- UTc$_{2}$B$_{6}$ (space group R$\bar{3}$m): r2SCAN meta-GGA (remark: the magnetic order is undecided) largest atomic moment 0.93 μB, magnetisation 0.00 T, size of the spin polarisation at Fermi level 0.0 %, lead of parallel spins over the best other order -1 meV per magnetic atom
- KCuAsO4 (space group I-4), element: K: r2SCAN meta-GGA calculated band gap with all the K removed 1.00 eV
- Gd$_{2}$AlGe$_{2}$ (space group P4/mbm): r2SCAN meta-GGA shear modulus 56 GPa, Young's modulus 136 GPa
- Ce2Ir2In (space group P4/mbm): r2SCAN meta-GGA shear modulus 35.8 GPa, Young's modulus 98 GPa
- LiBa2AgBi2 (space group P-6m2): HSE06 hybrid DFT calculated band gap 0.34 eV
- K$_{3}$Fe$_{2}$Cl$_{9}$ (space group C2): r²SCAN+U volume 25.9 Å³ per atom
- MnNbS$_{3}$ (space group R32): r²SCAN+rVV10 density 4.32 g/cm³, energy above competing phases 131 meV/atom, cohesive energy 4.96 eV/atom
- Mo3O6(PO4)2 (space group C2), element: Li: r²SCAN+U mean voltage of filling it with Li 3.74 V, capacity on filling it with Li 91 mAh/g
- KUVO$_{6}$ (space group P2$_{1}$/c): r2SCAN meta-GGA volume 15.9 Å³ per atom [lab value: volume = 15.65 Å³/atom (diffraction)]
- half-Heusler YPtSb: GGA-PBE energy of formation -1.22 eV per atom
- Rb$_{2}$LiLuF$_{6}$ (space group Fm$\bar{3}$m): r2SCAN meta-GGA density 5.11 g/cm³, cohesive energy 4.86 eV/atom
- Rb$_{2}$PaF$_{6}$ (space group P$\bar{3}$1m): r2SCAN meta-GGA energy of formation -3.65 eV per atom
- CsNaSn$_{2}$ (space group I4$_{1}$/acd): HSE06 hybrid DFT calculated least direct gap 1.38 eV
- LuSbO$_{4}$ (space group P$\bar{1}$): r2SCAN meta-GGA density 8.23 g/cm³, energy above competing phases -66 meV/atom, cohesive energy 5.64 eV/atom
- Li3SbS4 (space group I-42m): r2SCAN meta-GGA density 2.58 g/cm³, energy above competing phases -25 meV/atom, cohesive energy 3.38 eV/atom
- K$_{2}$PtBi (space group Cmcm): r2SCAN meta-GGA energy of formation -0.37 eV per atom
- GdC$_{2}$ (space group P4$_{2}$/mnm): GGA-PBE density 6.26 g/cm³, energy above competing phases 146 meV/atom, cohesive energy 6.53 eV/atom, states at Fermi level 0.52 per eV per atom [lab value: GdC2 (I4/mmm): density = 6.9 g/cm³]
- Bi$_{2}$O$_{2}$S (space group Pnnm): GGA-PBE energy of formation -0.94 eV per atom
- m-Li$_{2}$ZrO$_{3}$: HSE06 hybrid DFT calculated least direct gap 5.60 eV, density 4.19 g/cm³, energy above competing phases 9 meV/atom [lab value: smallest direct gap = 5.5 eV (powder, UV-vis diffuse reflectance), density = 4150 kg/m³ (298 K, theoretical density)]
- TlHgF$_{3}$ (space group Pnma): DD-r²SCANH with spin-orbit coupling excess of the least direct gap over the band gap by DD-r2SCANH 0.00 eV
- La$_{3}$NbO$_{6}$ (space group R$\bar{3}$c): GGA-PBE net moment 0.00 μB per atom
- Ca$_{8}$GeC (space group Fm$\bar{3}$m): GGA-PBE net moment 0.26 μB per atom
- Cu2HgHfTe4 (space group Pma2): HSEsol net moment 0.00 μB per atom
- Sc$_{3}$SbTe$_{3}$ (space group Amm2): r2SCAN meta-GGA net moment 0.00 μB per atom
- Ba3Be2Si2O9 (space group C2), temperature: 1200: PET-MAD, by classical dynamics at 300 K linear thermal expansion at 300 K in dynamics under a universal potential 12.6 10⁻⁶/K
- MgZn2-type ZrRe$_{2}$: GGA-PBE density 14.61 g/cm³, cohesive energy 7.66 eV/atom, states at Fermi level 0.88 per eV per atom
- WIrB (space group Pnma), nonmagnetic calculation: GGA-PBE volume 12.1 Å³ per atom
- LaCuSe$_{2}$ (space group P2$_{1}$/c): r2SCAN meta-GGA volume 23.3 Å³ per atom [lab value: volume = 23.06 Å³/atom (diffraction)]
- Ba$_{2}$C$_{2}$S (space group P4/nmm): r2SCAN meta-GGA calculated band gap 2.07 eV
- USbN (space group P4/nmm): r2SCAN meta-GGA volume 21.4 Å³ per atom
- LaRh$_{3}$In$_{2}$ (space group P6/mmm): r2SCAN meta-GGA volume 20.0 Å³ per atom
- CuCrP$_{2}$Se$_{6}$ (space group C2): r²SCAN+rVV10 (remark: the magnetic order is undecided) net moment 0.30 μB per atom